Simulation summary

Q: What does DFT-PBEsol give for ordered Ge₁.₅Si₁.₅N₄ [C2, #5]?
A: The calculated bandgap is 2.94 eV.

Task: estimate the MACE-MPA-0 (machine-learned potential) result for Li₂Ni₂CS [P4mm, #99].
Answer: E_f -0.26 eV atom⁻¹

Q: What does DFT-PBE give for an ultrathin sheet of ordered Hf₀.₅Zr₀.₅SSe?
A: The E_vac − E_CBM is 5.24 eV.

Q: What does DFT-PBEsol give for CsCl-type ScRu?
A: The volume per atom is 16.0 A^3/atom.
Experiment gives ScRu (Pm-3m) a volume of 16.43 Å³/atom (diffraction).

Task: estimate the DFT-r2SCAN result for Th₃B₂C₃ [P2/m, #10] (+2% strain applied along the [001] axis).
Answer: volume per atom 16.4 A^3/atom

Task: estimate the SevenNet-0 (machine-learned potential) result for ordered Cd₀.₂₅Zn₀.₇₅O [P3m1, #156].
Answer: volume per atom 13.5 A^3/atom

Task: estimate the DFT (LDA) result for intermetallic RhCo [Pm3̄m, #221].
Answer: density of states N(E) averaged over approximately EF ± 0.2 eV 1.966 states/eV per atom, average electron speed at the Fermi level 2.515 10⁵ m/s, electron spin polarization in an energy window around EF -50.53 % and largest local spin magnetic moment μ_spin 1.988 Bohr magnetons

Q: What does MACE-MPA-0 (machine-learned potential) give for fluorite-type SiO₂ [Fm3̄m, #225]?
A: The volume per atom is 8.0 A^3/atom.
Experiment gives SiO2 (P3121) a volume of 12.62 Å³/atom (diffraction).

Task: estimate the DFT-PBEsol result for YScAlN3 [Imm2] (+1.2% biaxial strain in the (001) plane) (remark: doubtful).
Answer: effective mass of electrons 0.29 m_0

Q: What does optB88-vdW give for Sc3V3Bi2 [Amm2] (remark: doubtful)?
A: The E_f is 0.08 eV atom⁻¹.

Task: estimate the DFT-PBE result for Ni2GeSi [P21] (-0.8% biaxial strain in the (001) plane).
Answer: density of states N(E) averaged over approximately EF ± 0.2 eV 0.370 states/eV per atom

Q: What does DFT-r2SCAN give for In₃GaN₃As [Pm, #6]?
A: The lattice parameter along the a axis is 6.101 angstrom, the length of lattice vector b is 3.573 angstrom, the unit-cell parameter c is 6.304 angstrom, the calculated density is 6.419 g/cm³, the mean nearest-neighbour distance is 2.149 angstrom and the conventional unit-cell parameter β is 90.29 deg.

Q: What does DFT-PBEsol give for tungsten gallium nitride (W₃GaN) [Pm3̄m, #221]?
A: The E_f is 0.01 eV atom⁻¹.

Task: estimate the DFT-PBEsol result for Co3Ni2Si10 [R-3m] (-2% uniaxial strain along [1-100]).
Answer: density of states N(E) averaged over approximately EF ± 0.4 eV 0.231 states/eV per atom, strain-induced change in total energy 3.345 meV per atom and uniaxial stress (tension positive) -4.348 GPa

Task: estimate the DFT-r2SCAN result for Pd3Co5Si8 [Cm].
Answer: density of states N(E) averaged over approximately EF ± 0.4 eV 0.255 states/eV per atom

Task: estimate the DFT-PBE result for cobalt hafnium silicide (Co₂HfSi₂) [I4/mmm, #139] (+1.6% (001) biaxial strain).
Answer: density of states N(E) averaged over approximately EF ± 0.2 eV 0.614 states/eV per atom, strain-induced change in total energy 6.865 meV per atom and average in-plane stress (tensile positive) 4.666 GPa

Q: What does MACE-MPA-0 (machine-learned potential) give for palladium nickel zinc antimonide (PdNi₂ZnSb₄) [P2/m, #10] (-3% (100) biaxial strain)?
A: The volume per atom is 19.2 A^3/atom.

Q: What does PET-OMAD-S (machine-learned potential) give for ordered HfSe₀.₇₅S₁.₂₅ [P3m1, #156] (remark: doubtful: it includes the strain energy of another functional's geometry)?
A: The ΔE relative to the Cm ordered structure (58% unlike pairs) is -0.525 meV per atom.

Task: estimate the DFT-PBEsol result for PbCdS₂O₆ [Pm, #6] (+2% strain applied along the [001] axis).
Answer: strain-induced change in total energy 0.468 meV per atom and uniaxial stress (tension positive) 0.692 GPa

Task: estimate the DFT-PBEsol result for Pb3C2Ge [I-4m2].
Answer: density of states N(E) averaged over approximately EF ± 0.2 eV 0.249 states/eV per atom

Task: estimate the DFT-PBEsol result for In₂BSb₃ [P3̄m1, #164].
Answer: calculated density 7.206 g/cm³, mean nearest-neighbour distance 2.868 angstrom, lattice parameter along the a axis 3.453 angstrom, unit-cell parameter c 13.52 angstrom and mean distance between the boron site and the 6 closest atoms 2.433 angstrom

Q: What does DFT-PBEsol give for Mg2SeS [P-4m2]?
A: The G_VRH is 16.43 GPa, the VRH-averaged elastic modulus E is 44.63 GPa, the C11 is 80.72 GPa, the C12 is 30.81 GPa and the C13 is 46.56 GPa.

Task: estimate the DFT-r2SCAN result for W₃NbGeSi₇ [Imm2, #44].
Answer: density of states N(E) averaged over approximately EF ± 0.4 eV 0.225 states/eV per atom

Q: What does DFT-r2SCAN give for cadmium manganese vanadium oxide (Cd₂MnV₂O₈) [Cmce, #64]?
A: The total magnetic moment per atom is 0.38 μB per atom.

Task: estimate the DFT-PBEsol result for Cd4SeTe3 [Pm].
Answer: calculated density 5.806 g/cm³, mean nearest-neighbour distance 2.723 angstrom, lattice parameter along the a axis 7.391 angstrom, length of lattice vector b 4.514 angstrom, unit-cell parameter c 7.813 angstrom and conventional unit-cell parameter β 90.03 deg

Task: estimate the WC result for ordered Al₁.₅Ga₀.₅Se₃ [R3, #146].
Answer: effective mass of electrons 0.07 m_0

Task: estimate the PBE+U result for Gd2Ta2O7Cl2 [C2/m].
Answer: largest local spin magnetic moment μ_spin 6.840 Bohr magnetons

Task: estimate the DFT-PBE result for Si9Ge3N16 [P1] (-0.5% biaxial strain in the (100) plane).
Answer: lowest optical phonon frequency at Γ (imaginary shown as negative) 150.9 cm⁻¹, orientationally averaged electronic relative permittivity εr,∞ 4.501 and directionally averaged long-wavelength refractive index 2.122

Q: What does DFT-PBEsol give for CuZn2O3 [C2] (remark: doubtful)?
A: The total magnetic moment per atom is 0.15 μB per atom.

Q: What does DFT (LDA) give for ordered Ge₀.₅Si₂.₅N₄ [I4̄, #82]?
A: The orientationally averaged electronic relative permittivity εr,∞ is 4.845, the directionally averaged long-wavelength refractive index is 2.201 and the birefringence (ne − no) is 0.001.

Q: What does PBE+D4 give for P [Cmce, #64] (+1.6% (010) biaxial strain)?
A: The density of states N(E) averaged over approximately EF ± 0.2 eV is 0.037 states/eV per atom, the strain-induced change in total energy is 4.805 meV per atom and the average in-plane stress (tensile positive) is 2.525 GPa.

Q: What does DFT (LDA) give for lead bromide (PbBr₂) [Cmce, #64] (+0.5% (001) biaxial strain)?
A: The volume per atom is 33.2 A^3/atom.
When unstrained PbBr2 (Pnma) is measured, the volume is 30.34 Å³/atom (diffraction).